Formula & Symmetry & System & Functional & Result & observed \\
\hline
B2 HfRu & Pm-3m & - & PBE & lattice constant a 3.242 Å; density 13.62 g/cm³; mean distance to the nearest neighbour 2.808 Å & a = 3.233 Å (diffraction) \\
trigonal NbSiC2 & P3m1 & +1.5% uniaxial deformation along [1-100] & PBEsol & lattice constant a 3.230 Å; lattice constant c 10.89 Å; density 4.939 g/cm³; mean distance to the nearest neighbour 1.965 Å; shortest distance from Nb to its first shell of neighbours 2.016 Å; longest distance from Nb to its first shell of neighbours 2.169 Å & - \\
orthorhombic CuBiTeSe & Pmc21 & (100) in-plane biaxial strain of +1% & PBE & lattice constant a 4.225 Å; lattice constant b 4.414 Å; lattice constant c 12.76 Å; density 6.689 g/cm³; mean distance to the nearest neighbour 2.546 Å; shortest distance from Bi to its first shell of neighbours 2.712 Å & - \\
CdI2-type CoBr2 & - & AFM, alternating (0001) planes & rev-vdW-DF2 & lattice constant a 3.681 Å; lattice constant c 5.976 Å; density 5.178 g/cm³; mean distance to the nearest neighbour 2.565 Å & CoBr2 (CdI2 type, P-3m1): a = 3.728 Å; CoBr2 (hexagonal, P-3m1): density = 4.91 g/cm³ (298 K) \\
In2AlAsSb2 & Imm2 & +1.2% biaxial strain in the (100) plane & r2SCAN & lattice constant a 4.382 Å; lattice constant b 13.50 Å; lattice constant c 6.330 Å; density 5.099 g/cm³; mean distance to the nearest neighbour 2.640 Å; shortest distance from Al to its first shell of neighbours 2.553 Å & - \\
hexagonal KGe3VO9 & P-6c2 & - & PBE+U & lattice constant a 6.975 Å; lattice constant c 10.05 Å & - \\
orthorhombic LiBiCr4O8 & Imm2 & - & PBEsol & lattice constant a 6.089 Å; lattice constant b 6.090 Å; lattice constant c 8.363 Å; density 5.910 g/cm³; mean distance to the nearest neighbour 2.007 Å & - \\
trigonal Nb2W2Se5Te3 & P3m1 & (0001) in-plane biaxial strain of +1% & rev-vdW-DF2 & lattice constant a 3.496 Å; lattice constant c 26.48 Å; density 7.886 g/cm³; mean distance to the nearest neighbour 2.633 Å; shortest distance from W to its first shell of neighbours 2.571 Å; longest distance from W to its first shell of neighbours 2.744 Å & - \\
cubic Tb3Al & Pm-3m & +2% uniaxial deformation along [111] & PBE & lattice constant a 4.764 Å; density 7.740 g/cm³; mean distance to the nearest neighbour 3.343 Å; shortest distance from Al to its first shell of neighbours 3.343 Å; longest distance from Al to its first shell of neighbours 3.394 Å; mean transverse strain -0.227 % & - \\
Bi2CrNiO6 & C2/c & - & PBE+U & lattice constant a 9.675 Å; lattice constant b 5.507 Å; lattice constant c 9.764 Å; β of the conventional cell 109.0 ° & - \\
monoclinic NbCl2Br2 & Cm & external pressure of 1.5 GPa & PBE+D3(BJ) & lattice constant a 11.68 Å; lattice constant b 6.899 Å; lattice constant c 8.260 Å; density 4.351 g/cm³; mean distance to the nearest neighbour 2.432 Å; shortest distance from Br to its first shell of neighbours 2.458 Å & - \\
monoclinic Nb2CN & C2/m & - & PBE & lattice constant a 9.968 Å; lattice constant b 4.435 Å; lattice constant c 6.342 Å; density 7.950 g/cm³; mean distance to the nearest neighbour 2.196 Å; β of the conventional cell 108.8 ° & - \\
hexagonal Be5Hf & P6/mmm & - & PBEsol & lattice constant a 4.501 Å; lattice constant c 3.423 Å; density 6.181 g/cm³; mean distance to the nearest neighbour 2.224 Å & a = 4.534, c = 3.471 Å (CaZn5 type, X-ray diffraction), density = 6.006 g/cm³ (X-ray density) \\
alpha-PbO & P4/nmm & - & PBE+D3(BJ) & lattice constant a 4.031 Å; lattice constant c 4.984 Å; density 9.153 g/cm³; mean distance to the nearest neighbour 2.338 Å; shortest distance from Pb to its first shell of neighbours 2.338 Å; longest distance from Pb to its first shell of neighbours 2.338 Å & a = 3.976, c = 5.025 Å (tetragonal), density = 9.14 g/cm³ (litharge, printed as specific gravity) \\
cubic Mg3As2 & Pn-3m & - & r2SCAN & lattice constant a 6.156 Å; density 3.171 g/cm³; mean distance to the nearest neighbour 2.666 Å & a = 6.1 Å (diffraction); Mg3As2 (Mn2O3 type, Ia-3): density = 3.148 g/cm³ \\
orthorhombic Gd3MnB5Si2 & Cmcm & - & PBE+U & lattice constant a 3.692 Å; lattice constant b 16.91 Å; lattice constant c 9.688 Å & - \\